Computed values

(0 1 0)-oriented Mg<sub>2</sub>ZnO<sub>3</sub> surface [Immm, #71], thickness t = 4.2 Å; DFT-PBEsol; average nearest-neighbor distance 2.103 Å; extent of the slab's atomic coordinates along the surface normal 2.292 Å; shortest nearest-neighbor distance 2.095 Å
MnO, (110)-cut slab, approximately 9 Å thick, with Cd on the outermost Mn sites; DFT-PBE; E<sub>vac</sub> − E<sub>F</sub> 4.37 eV
(1 0 0)-oriented Co<sub>2</sub>NiSi<sub>6</sub> surface [Immm, #71], thickness t = 7.5 Å; DFT-PBEsol; average nearest-neighbor distance 2.299 Å; extent of the slab's atomic coordinates along the surface normal 5.794 Å; shortest nearest-neighbor distance 2.272 Å
3R-WS<sub>2</sub> [R3m, #160], two-dimensional crystal, thickness of 3 layers; HSE06@PBE; computed band gap 1.77 eV; vs lab value: WS2 (R3m): optical gap 1.95 eV (film, 1 layer, 295 K, micro-photoluminescence peak)
Be<sub>9</sub>MgGa<sub>2</sub> [P-62m, #189]; DFT-PBEsol; bulk elastic modulus 85 GPa
MgZnW<sub>2</sub>O<sub>8</sub> [P2, #3]; DFT-PBEsol; computed widest DOS gap near the Fermi level E<sub>F</sub> 3.076 eV; computed energy gap between occupied and unoccupied states 3.076 eV
Ga2SeS [R3m], As substituting for S (site 1 of 2), 1 in 8; r²SCAN+D3(BJ); substitution energy 1.89 eV
IrCo<sub>2</sub>Ni, (100)-cut slab, approximately 10 Å in thickness, {100}-oriented in the parent tetragonal frame, rhodium in place of the outermost cobalt; DFT-PBE; magnetization M 1.05 μB/atom
MoVS<sub>4</sub> [P-6m2, #187], Fe substituting for vanadium, substituted fraction x = 1/4; DFT (LDA); DOS within ~0.4 eV of E<sub>F</sub> 0.161 states/eV per atom; net spin magnetic moment per cell 0.004 Bohr magnetons; maximum atom-resolved spin moment 0.001 Bohr magnetons
TiTaAl4 [Amm2], Ga substituting for Al (site 2 of 4), 1 in 24; DFT-PBEsol; substitution energy -0.07 eV
Si [I4<sub>1</sub>/amd, #141], substitutional As dopant, -0.8% biaxial strain in the (001) plane, 1/32 doping; DFT-PBEsol; cell parameter a 3.822 Å; c-axis lattice parameter 5.460 Å; ⟨d⟩ from the doped site to its 4 NNs 2.416 Å; per-atom volume change ΔV/V<sub>0</sub> 0.021 %
ordered MgI<sub>1.75</sub>Br<sub>0.25</sub> [P3m1, #156]; PBE+D3(BJ); mean atomic volume 32.7 Å³/atom
TiOCl [Pmmn, #59], two-dimensional crystal, 1-layer-thick film; r²SCAN+D3(BJ); cleavage energy 0.28 J/m2
(0001)-oriented MgNi<sub>4</sub>S<sub>6</sub> surface [R-3, #148], thickness t = 5.3 Å; DFT-PBEsol; magnetization M 0.14 μB/atom
YCI [C2/m, #12], two-dimensional crystal, thickness of 2 layers; DFT (LDA); E<sub>vac</sub> − E<sub>F</sub> 4.68 eV
TaPbS<sub>2</sub> [P6<sub>3</sub>/mmc, #194]; r²SCAN+rVV10 (remark: doubtful); DOS within ~0.4 eV of E<sub>F</sub> 0.339 states/eV per atom
Mn<sub>3</sub>Ir, (0001)-cut slab, approximately 8 Å thick, with Mg on the outermost Mn sites; PW91; DOS within ~0.2 eV of E<sub>F</sub> 0.982 states/eV per atom
HfTlAlBi2 [P-4m2]; DFT-PBEsol; cell parameter a 4.137 Å; c-axis lattice parameter 9.046 Å
Mg<sub>3</sub>H<sub>2</sub>Cl<sub>4</sub>, (100)-cut slab, ~7 Å thick, indexed on the ordered crystal's axes, outermost Cl replaced by F; PBE+D3(BJ); ionization potential (IP) 6.75 eV
(1 1 0)-oriented chalcopyrite CuInSe<sub>2</sub> surface, thickness t = 4.2 Å; PW91; computed band gap 1.25 eV; vs lab value: bulk CuInSe2 (tetragonal, I-42d): band gap 1.01 eV (direct)
MoTe<sub>4</sub>Br [P-1, #2], Cl substituting for Te (site 3 of 4), substituted fraction x = 1/16; HSE06@PBE; computed energy gap between occupied and unoccupied states 0.688 eV; maximum atom-resolved spin moment 0.267 Bohr magnetons
Ta<sub>2</sub>N [P-31m, #162]; r²SCAN+rVV10 (remark: doubtful: it includes the strain energy of another functional's geometry); formation enthalpy -1.08 eV per atom; vs lab value: formation enthalpy -270.7 kJ/mol, or -0.9352 eV/atom (298.15 K, combustion bomb calorimetry)
NbSe2, neutral Se vacancy in a sheet, 36-atom cell; DFT-PBEsol; DOS within ~0.4 eV of E<sub>F</sub> 0.378 states/eV per atom
(11-20)-oriented ordered CdS<sub>0.8</sub>Se<sub>0.2</sub> surface [R3m, #160], thickness t = 4.2 Å; DFT-PBEsol; computed minimum direct energy gap 2.042 eV
(11-20)-oriented wurtzite CdS surface, thickness t = 10.3 Å; PW91; ionization potential (IP) 6.10 eV; vs lab value: CdS (P63mc): ionisation energy 7.26 eV (photoemission)
(0 1 0)-oriented Bi<sub>3</sub>SbS<sub>3</sub>Te<sub>3</sub> surface [Cm, #8], thickness t = 4.2 Å; HSE06@PBE; ionization potential (IP) 5.59 eV
(0 0 1)-oriented trirutile ZnSb<sub>2</sub>O<sub>6</sub> surface, thickness t = 18.7 Å; PBE+D3(BJ) (remark: doubtful: it includes the strain energy of another functional's geometry); E<sub>surf</sub> 2.02 J/m2
Ti<sub>2</sub>MoWC<sub>2</sub>N<sub>2</sub> [Pm, #6]; DFT-HSE06; magnetization M 0.25 μB/atom
ordered GaSe<sub>0.75</sub>S<sub>0.25</sub>, two-dimensional crystal; DFT-r2SCAN (remark: doubtful); CBM depth below vacuum 3.69 eV
β-quartz GeO<sub>2</sub>; MACE-MPA-0 (machine-learned potential); mean atomic volume 16.8 Å³/atom; vs lab value: GeO2 (P42/mnm): volume 9.22 Å³/atom (diffraction)
6R-TaS<sub>2</sub> [R3m, #160], neutral vacant S site (site 1 of 4), 24-site supercell; r²SCAN+SOC; DOS within ~0.4 eV of E<sub>F</sub> 0.459 states/eV per atom
ordered In<sub>0.5</sub>Ga<sub>0.5</sub>S [P-3m1, #164], two-dimensional crystal, thickness of 3 layers; rev-vdW-DF2; computed band gap 1.20 eV